At the r2SCAN+U level, lutetium cobaltite (P-3m1, #164) shows a volume per atom of 12 Å3/atom. Experiment gives LuCoO3 (Pnma) a volume of 10.01 Å³/atom (diffraction). According to r2SCAN+rVV10, GdOI (Pmmn, #59) has a volume per atom of 28 Å3/atom.